Simulation summary

C18H10N2O (P-1) / HSE06 / calculated least direct gap 2.55 eV / calculated band gap with spin-orbit coupling 2.55 eV
silver plumbite (Ag2PbO2) (C2/c, No. 15) / HSE06 / calculated least direct gap 2.65 eV / calculated band gap with spin-orbit coupling 2.18 eV / calculated least direct gap with spin-orbit coupling 2.57 eV
Np1 Rb5 S6 (C2/m, No. 12) / r2SCAN+rVV10 / calculated least direct gap 0.57 eV / calculated band gap with spin-orbit coupling 0.41 eV
F4 Rb1 Ti1 (P4/mbm, No. 127) / r2SCAN+U / calculated least direct gap 2.20 eV
Ag1 F1 O4 Ru1 (C2/m, No. 12) / r2SCAN / calculated least direct gap 0.24 eV
C11H7ClO3 (P-1) / HSE06 / calculated least direct gap 3.90 eV / calculated band gap with spin-orbit coupling 3.87 eV
Ba3ZnPtO6 (R-3c) / HSE06 / calculated least direct gap 4.39 eV / calculated band gap with spin-orbit coupling 4.20 eV / calculated least direct gap with spin-orbit coupling 4.26 eV
CdPdPt2O6 (Cmmm) / HSE06 / calculated least direct gap 2.02 eV / calculated band gap with spin-orbit coupling 2.03 eV / calculated least direct gap with spin-orbit coupling 2.03 eV
Mg3 N4 Sn1 Sr1 (Cm, No. 8) / r2SCAN / calculated least direct gap 1.42 eV / calculated band gap with spin-orbit coupling 1.40 eV
C12H11Br2HgN3O2 (P-1, No. 2) / HSE06 / calculated least direct gap 2.77 eV / calculated band gap with spin-orbit coupling 2.74 eV / calculated least direct gap with spin-orbit coupling 2.77 eV
Cs2CuRuCl6 (P-3m1) / HSE06 / calculated least direct gap 1.56 eV
Cr1 Mg1 O7 P2 (P-1, No. 2) / HSE06 / calculated least direct gap 4.48 eV
S2 Sb2 Te1 (R-3m, No. 166) / HSE06 / calculated least direct gap 1.27 eV / calculated band gap with spin-orbit coupling 1.09 eV / calculated least direct gap with spin-orbit coupling 1.15 eV
O11 P2 W2 (P2_1/m, No. 11) / r2SCAN / calculated least direct gap 2.79 eV / calculated band gap with spin-orbit coupling 2.75 eV
Fe1 S5 Th2 (C2/c, No. 15) / HSE06 / calculated least direct gap 2.59 eV / calculated band gap with spin-orbit coupling 2.53 eV
Ba1 F10 Ti2 (C2/c, No. 15) / HSE06 / calculated least direct gap 6.20 eV / calculated band gap with spin-orbit coupling 6.20 eV
Al1 H6 Li1 Rb2 (P-3m1, No. 164) / HSE06 / calculated least direct gap 3.70 eV / calculated band gap with spin-orbit coupling 3.55 eV
KYGe2Br8 (P-1) / HSE06 / calculated least direct gap 3.80 eV / calculated band gap with spin-orbit coupling 3.77 eV
Br3 Ca1 H4 N1 (P2_1, No. 4) / HSE06 / calculated least direct gap 5.66 eV / calculated band gap with spin-orbit coupling 5.52 eV / calculated least direct gap with spin-orbit coupling 5.52 eV
Ba2 F1 In1 O3 (P4/nmm, No. 129) / HSE06 / calculated least direct gap 4.44 eV / calculated band gap with spin-orbit coupling 3.62 eV [expt.: band gap = 4.28 eV (powder, diffuse reflectance)]
Ba1 O14 P4 V2 (C2/c, No. 15) / HSE06 / calculated least direct gap 3.20 eV
La2 Mn1 O6 Rh1 (C2/m, No. 12) / HSE06 / calculated least direct gap 1.67 eV
Na2 Np1 S6 Sr3 (C2/m, No. 12) / HSE06 / calculated least direct gap 2.91 eV
Cl4 Cs2 Cu1 Li1 (Fddd, No. 70) / HSE06 / calculated least direct gap 4.44 eV / calculated band gap with spin-orbit coupling 4.42 eV